Q: What does rev-vdW-DF2 give for monoclinic CrPS₄ (space group C2/m) (biaxially strained by -1.5% in the (001) plane)?
A: The mean atomic volume is 19.6 Å3/atom.
Measurements on unstrained CrPS4 (C2) find a volume of 20.16 Å³/atom (diffraction).

Q: What does PET-OMat-S (machine-learned potential) give for monoclinic Pb₂SeTe (space group C2/m) (atomic ordering with R-3m symmetry)?
A: The mean atomic volume is 32.6 Å3/atom.

Task: estimate the DFT-r2SCAN result for orthorhombic In₃P₂Sb (space group Imm2).
Answer: mean atomic volume 28.6 Å3/atom

Task: estimate the DFT-PBE result for trigonal InGa₂N₃ (space group P3m1).
Answer: mean atomic volume 13.2 Å3/atom